Computed values

We ran r²SCAN+rVV10 on SrCuAsF (P4/nmm) and found that its incompressibility is 71 GPa. When ZnSiAs2 (P-4m2) (temperature: 300) is calculated with Boltzmann equation in PET-MAD, on a structure that the potential relaxed and DFT didn't, the average κL at 300 K (MLIP, BTE) is 30.96 W/(m·K), the largest principal value of the lattice thermal conductivity tensor at 300 K (machine learning interatomic potential, phonon BTE) is 32.98 W/(m·K), the lowest principal lattice thermal conductivity (LTC) at 300 K from a phonon BTE calculation with a machine learning potential (MLP) is 26.93 W/(m·K), the highest-to-lowest directional ratio of lattice thermal conductivity κl at 300 K obtained by solving the BTE with a machine learning potential (MLP) is 1.22, the mean lattice contribution to the thermal conductivity at 300 K with all elements monoisotopic (Boltzmann equation, machine-learnt potential) is 32.51 W/(m·K) and the fractional contribution of the wave-like channel to κph at T = 300 K from the BTE using a machine-learning potential (MLP) is 0.14 %. Measurements on ZnSiAs2 (I-42d) find a thermal conductivity of 14 W/(m K) (300 K). When Mg3VS4 (Pm-3m) is calculated with HSE06+D3, the computed minimum direct energy gap is 3.52 eV, the mass density is 3.20 g/cm^3 and the energy relative to the most stable decomposition products is 30 meV/atom. When cubic TiS2 (Fd-3m) (no spin) is calculated with r²SCAN+rVV10, the average volume per atom is 19.3 Å³ per atom. Experiment gives TiS2 (C2/m) a volume of 39.12 Å³/atom (diffraction). We ran HSEsol on CsCuZnTiS4 (P2) and found that its ε(0) is 8.2. When CsRhTe2 (P63/mmc) (temperature: 600, bands: hse06, doping: 21) is calculated with Boltzmann transport at a constant relaxation time (r²SCAN's bands fitted to HSE06's, with spin-orbit coupling), the S (n-type, 10²¹ cm⁻³, 600 K, constant τ) is -93 μV/K, the electron conductivity effective mass at n = 10²¹ cm⁻³ and 600 K is 0.57 m_0, the Fermi surface complexity factor at an electron concentration of 10²¹ cm⁻³ and 600 K is 5.0, the n-type PF_max (600 K, τ = 10 fs) is 47.6 μW/(cm K²), the n-type PF_max (best axis, 600 K, τ = 10 fs) is 57.3 μW/(cm K²) and the peak σS² along the most favorable axis relative to σS² along the least favorable axis at equal n-type doping (600 K) is 2.0. We ran r²SCAN on the (100) surface of Sn3O4 (P42/mbc) and found that its surface energy per unit area is 0.32 J/m². We ran r²SCAN+rVV10 on Ir4Bi3Sb2S3 (R3) and found that its total magnetic moment per atom is 0.00 μB/atom. When the (101) face of LiBaYCd3Sb4 (P21/m) is calculated with r²SCAN, the ionization potential (IP) is 3.87 eV. We ran r²SCAN on LaAsSe (Pnma) and found that its shear modulus of elasticity is 41 GPa and its Young's modulus E is 103 GPa. We ran r²SCAN on GaAl3O6 (R3) and found that its mass density is 4.67 g/cm^3, its energy relative to the most stable decomposition products is 10 meV/atom and its E_coh per atom is 6.06 eV atom⁻¹. We ran HSEsol on KN3H (P1) and found that its formation energy is -0.19 eV atom⁻¹. When NaSc3O3N (Pm-3m) is calculated with r²SCAN, the reflectance contrast between polarisations at 633 nm is 0 points, the avg. imaginary dielectric constant from band-to-band transitions (800–2500 nm) is 1.0, the average 700–1350 nm optical absorption per particle volume for a small spherical nanoparticle in water is 37.3 μm² per μm³ and the average 400–700 nm optical absorption per particle volume for a small spherical nanoparticle in water is 14.8 μm² per μm³. When K3Mn2O8 (R3m) is calculated with HSE, the computed minimum direct energy gap is 0.94 eV, the mass density is 2.80 g/cm^3 and the energy relative to the most stable decomposition products is 129 meV/atom. We ran r²SCAN on the (100) face of CaV4O11 (C2/m) and found that its ionization potential (IP) is 8.73 eV. We ran r²SCAN on Ti7O11 (C2/m) and found that its formation energy is -3.18 eV atom⁻¹. When Mn4BeB3 (Imm2) is calculated with Meep, on r²SCAN, the dense-line contrast of the mask is 96.3 % and the mask ΔBF between two pitches is 6.2 nm. When K3CuO3 (P-1) (temperature: 300) is calculated with Boltzmann equation in PET-MAD, on a structure that the potential relaxed and DFT didn't, the average κL at 300 K (MLIP, BTE) is 1.46 W/(m·K), the largest principal value of the lattice thermal conductivity tensor at 300 K (machine learning interatomic potential, phonon BTE) is 1.99 W/(m·K), the lowest principal lattice thermal conductivity (LTC) at 300 K from a phonon BTE calculation with a machine learning potential (MLP) is 1.09 W/(m·K), the highest-to-lowest directional ratio of lattice thermal conductivity κl at 300 K obtained by solving the BTE with a machine learning potential (MLP) is 1.82, the mean lattice contribution to the thermal conductivity at 300 K with all elements monoisotopic (Boltzmann equation, machine-learnt potential) is 1.46 W/(m·K) and the average phonon linewidth as a percentage of frequency at 300 K from a BTE calculation with a machine learning potential (MLP) is 4.90 %. We ran r²SCAN on ordered Ag4Br0.5Cl0.5 (P4/nmm) and found that its lowest plasma energy ħω_p over all polarisations is 0.48 eV, its intermediate principal plasma energy normalized to the largest is 1, its planar-surface αs is 28 %, its daylight transmittance at a film thickness of 10 nm is 65 %, its quasi-static Q_LSPR (−ε1/ε2) at 633 nm is 2.39 and its reflectance (633 nm) is 78 %. We ran r²SCAN on MgTiB4 (P6/mmm) (spin-orbit: if heavy) and found that its r2SCAN electron-phonon resistivity at 300 K in the lowest-resistivity direction, including any SOC correction is 6.26 uOhm cm, its ρ_max/ρ_min over directions (r2SCAN, SOC-corrected where applicable) is 1.15, its phonon-limited resistivity at 77 K from the Ziman formula (r2SCAN, including any spin-orbit correction) is 0.16 uOhm cm, its r2SCAN phonon-limited temperature coefficient of resistivity α at 300 K with any correction for spin-orbit coupling is 0.587 % per K, its r2SCAN Drude scattering time τ of electrons at 300 K, including any SOC correction is 35.6 fs and its bare plasma frequency from the r2SCAN functional, after any correction for spin-orbit effects is 4.48 eV. We ran r²SCAN+rVV10 on InTe (P63/mmc) and found that its average volume per atom is 36.1 Å³ per atom. Measurements on InTe (Fm-3m) find a volume of 29.22 Å³/atom (diffraction). We ran r²SCAN+rVV10 with the gap of HSE06, with independent particles on AgBiOS (P4/nmm) and found that its imaginary refractive index k of the film at 248 nm is 1.77 and its film n at 248 nm is 3.28. When the (210) face of TiRe2Al (Fm-3m) is calculated with r²SCAN, the surface energy per unit area is 2.22 J/m². We ran AMSET without the carriers' screening of phonons (r²SCAN's bands fitted to HSE06's, with spin-orbit coupling) on NaAgIn2Se4 (R-3m) (temperature: 600, bands: hse06, carriers: holes, doping: 19) and found that its 1/τ_POP (holes, pure crystal, 600 K) is 322.8 per ps and its S (AMSET, p = 10¹⁹ cm⁻³, T = 600 K) is 497 μV/K.